First-principles data

When OsPt3B [R-3m] is calculated with DFT-r2SCAN, the energy of formation is -0.07 eV/atom.
We ran DFT-HSE06 on SrGaO(BO3) [Pccn] and found that its calculated least direct gap is 5.74 eV.
When the (01-11) face of trigonal Sc2O3 (scandium oxide) [P-3m1] is calculated with DFT-r2SCAN, the ionisation energy by the slab's functional is 6.09 eV and the electron affinity by the slab's functional is 2.15 eV.
When the (010) face of orthorhombic RuThGe2 [Cmcm] is calculated with RPBE, the adsorption energy of H by RPBE is -0.10 eV, the adsorption energy of CO by RPBE is -0.48 eV and the adsorption energy of H less that of CO by RPBE is 0.38 eV.
When the (001) face of monoclinic IrCoK2S4 [P2/m] (no spin) is calculated with r²SCAN+rVV10, the surface energy is 0.71 J/m2.
We ran DFT-r2SCAN on tetragonal PtLaSi [I41md] and found that its density is 9.02 g/cm³, its energy above competing phases is -62 meV/atom, its cohesive energy is 6.01 eV/atom and its states at Fermi level is 0.63 per eV per atom.
We ran DFT-r2SCAN on trigonal Zr4Mg2C5 [P-3m1] and found that its density is 5.41 g/cm³, its energy above competing phases is 143 meV/atom, its cohesive energy is 6.43 eV/atom and its states at Fermi level is 0.12 per eV per atom.
Experimentally, Li2SiO3 (Cmc21) has a volume of 9.83 Å³/atom (298 K, diffraction). When Li2SiO3 [Cmc21] is calculated with DFT-r2SCAN, the volume is 9.8 Å³/atom.
When the (210) face of orthorhombic Pt2Hf [Pnma] is calculated with DFT-r2SCAN, the work function is 4.66 eV.
When Cu2O, doped with 10^18.5 cm⁻³ Li, grown at 600 °C with anion share 1 is calculated with HSE06 defect energies with PBEsol corrections, the log10 of the solubility per cm³ is 21.25.
We ran DFT-r2SCAN on orthorhombic PtAcCa2Ge2 [Pnma] and found that its volume is 26.9 Å³/atom.
When HfO2: the (−111) surface of monoclinic HfO2 with 1 O and 4 H added, structure f5702d is calculated with DFT-r2SCAN, the energy from the start is -2.44 eV.
We ran DFT-r2SCAN on H-exposed Si(001) with incorporated As at Δμ_H = −0.21 eV and found that its surface energy is 0.527 J/m², its clearing potential is -1.06 eV, its distance to a phase boundary is 0.046 eV and its segregation energy is -0.952 eV.
When CuI:S (20% CuBr, [S] = 10^16.5 cm⁻³, growth temperature 350 °C, anion share 0.74) is calculated with VASP (PBEsol with hybrid band edges), the log10 of the holes per cm³ is 18.83, the acceptor level is 0.382 eV, the log10 of the compensating charge per cm³ is 18.47, the log10 of the solubility per cm³ is 18.83 and the supersaturation is -0.187 eV.
When MgTiO2 [P63/mmc] is calculated with DFT-r2SCAN, the density is 4.63 g/cm³, the energy above competing phases is 53 meV/atom and the cohesive energy is 5.85 eV/atom.
We ran our DFT code (PBEsol) on GaN: the GaN(10−10) surface with 1 B and 2 O added, and 1 N removed, structure f4c559 and found that its energy from the start is -4.99 eV.
When SiS2 [C2] is calculated with DD-r²SCANH, the calculated band gap is 4.44 eV.
We ran r²SCAN+rVV10 on the (010) face of orthorhombic Tl3RbO2F4 [Pmc21] and found that its ionization energy is 6.67 eV.
We ran DFT-r2SCAN on trigonal ZnCuS2 [P3m1] and found that its net moment is 0.00 μB/atom.
We ran band alignment in G0W0 (on r²SCAN's bands) on the (001) face of tetragonal ZrBi2O4Cl2 [I4/mmm] and found that its ionisation energy by G0W0 is 8.18 eV and its electron affinity by G0W0 at the most stable face is 4.37 eV.
When orthorhombic Li3NaH4 [Cmmm] is calculated with DFT-r2SCAN, the energy of formation is -0.38 eV/atom.
We ran DFT-PBE on hexagonal PtLa [P63/mmc] and found that its density is 10.29 g/cm³, its cohesive energy is 6.00 eV/atom and its states at Fermi level is 0.60 per eV per atom.
When LiMgBO3 [C2/c] is calculated with DFT-r2SCAN, the volume is 9.4 Å³/atom.
When tetragonal BiNiLa [P4/nmm] is calculated with r²SCAN+rVV10, the energy of formation is -0.66 eV/atom.
We ran r²SCAN+rVV10 on tetragonal BPSe2S2 [P-4] and found that its energy of formation is -0.24 eV/atom.
We ran r²SCAN+rVV10 on the (100) face of CsCl-type RuZr and found that its surface energy is 2.75 J/m2.
When the (100) face of tetragonal PtPdCaSi2 [I4mm] is calculated with DFT-r2SCAN, the surface energy is 1.14 J/m2.
We ran DFT-PBEsol on tetragonal Rh5Y2B2Sb [P4/mbm] and found that its volume is 14.5 Å³/atom.
When monoclinic GaLiI2 [P21/m] is calculated with r²SCAN+rVV10, the volume is 36.1 Å³/atom.
When Gd3Pd [Pnma] is calculated with DFT-r2SCAN, the volume is 29.0 Å³/atom.
We ran DFT-r2SCAN on monoclinic AlRu2La2 [C2/c] and found that its volume is 22.2 Å³/atom.
We ran VASP (LDA) on Sn knocked out of GaN at −2% strain and found that its least electron energy that displaces is 972 keV, its energy of the Frenkel pair is 14.2 eV, its barrier against return is 0.417 eV and its pair's relaxation volume is 17.5 Å³.